r²SCAN predicts that the cesium potassium indium fluoride CsK2InF4 (space group No. 8) has a cell volume per atom of 22.8 Å^3/atom. PET-OMat-S (machine-learned potential) gives intermetallic Ru3Ga2Al (space group No. 65) a cell volume per atom of 13.8 Å^3/atom. MACE-MPA-0 (machine-learned potential) predicts that YAgPb2S4 (space group P2/m) has a cell volume per atom of 24.4 Å^3/atom. PET-OMat-S (machine-learned potential) predicts that AgGaClBr3 (space group No. 1) has a cell volume per atom of 36.0 Å^3/atom. r²SCAN gives intermetallic MgZr2In (space group No. 139) a cell volume per atom of 21.8 Å^3/atom. HSE gives CsIF (space group No. 139) a cell volume per atom of 35.3 Å^3/atom. r2SCAN+rVV10 predicts that the cesium scandium silver fluoride Cs2ScAgF6 (space group No. 225) has a cell volume per atom of 17.7 Å^3/atom. HSE gives Ga2SbAs (space group No. 65) (remark: doubtful: two programs disagree under PBEsol) a cell volume per atom of 27.3 Å^3/atom. GGA-PBEsol predicts that intermetallic TaNb2 (space group No. 139) has a cell volume per atom of 17.6 Å^3/atom. GGA-PBEsol predicts that BaSrTiSnO6 (space group No. 216) has a cell volume per atom of 12.9 Å^3/atom. AM05 gives intermetallic Cs3KAu4 (space group No. 229) a cell volume per atom of 35.9 Å^3/atom. SCAN+rVV10 gives CaTi2InGa3 (space group Fmm2) a cell volume per atom of 18.5 Å^3/atom. GGA-PBEsol gives the calcium iridium oxide Ca2IrO4 (space group No. 65) a cell volume per atom of 14.1 Å^3/atom. Measurements on Ca2IrO4 (P-62m) find a volume of 11.70 Å³/atom (diffraction). GGA-PBEsol gives Lu4Te3SO3 (space group No. 5) a cell volume per atom of 20.7 Å^3/atom. r2SCAN+D3(BJ) gives YAgSTe (space group No. 12) a cell volume per atom of 25.3 Å^3/atom. r2SCAN+D3(BJ)-ATM gives the zirconium tantalum niobium nitride Zr2TaNb3N2 (space group No. 74) a cell volume per atom of 15.3 Å^3/atom. r²SCAN gives Cs2ZnCl3F2 (space group No. 38) a cell volume per atom of 27.3 Å^3/atom. SevenNet-0 (machine-learned potential) gives PuOF (space group No. 129) a cell volume per atom of 15.1 Å^3/atom. MACE-MPA-0+D3(BJ) (machine-learned potential) gives CaAg2GeS4 (space group I222) a cell volume per atom of 20.7 Å^3/atom. AM05 gives KAu (space group Pm-3m) a cell volume per atom of 29.4 Å^3/atom. GGA-PBEsol predicts that intermetallic Nb2CoAl3 (space group No. 194) has a cell volume per atom of 14.5 Å^3/atom. PET-OMat-S (machine-learned potential) gives intermetallic NbW3Mo2 (space group No. 74) a cell volume per atom of 16.4 Å^3/atom. GGA-PBEsol gives intermetallic MnGa3 (space group No. 69) a cell volume per atom of 13.9 Å^3/atom. r²SCAN predicts that intermetallic Ba8La (space group No. 139) has a cell volume per atom of 61.2 Å^3/atom. MACE-MPA-0 (machine-learned potential) predicts that α-BaCu2Se2 has a cell volume per atom of 22.4 Å^3/atom. Experimentally, it has a volume of 21.78 Å³/atom (diffraction). MACE-MPA-0 (machine-learned potential) gives the platinum zinc silicide Pt2ZnSi (space group No. 11) a cell volume per atom of 15.9 Å^3/atom. GGA-PBEsol predicts that intermetallic La6RhSn2 (space group No. 189) has a cell volume per atom of 29.7 Å^3/atom. PET-OMat-S (machine-learned potential) predicts that TiHfCN (space group No. 123) has a cell volume per atom of 11.1 Å^3/atom. r2SCAN+D3(BJ)-ATM gives the zirconium tantalum niobium nitride ZrTaNbN (space group No. 129) a cell volume per atom of 15.3 Å^3/atom. r²SCAN predicts that Be4Si3CN8 (space group C2) has a cell volume per atom of 7.8 Å^3/atom. r2SCAN+SOC gives YTiVIr2 (space group F222) a cell volume per atom of 18.5 Å^3/atom. PET-OMAD-S (machine-learned potential) gives intermetallic Ca2AuGa (space group No. 38) a cell volume per atom of 25.1 Å^3/atom.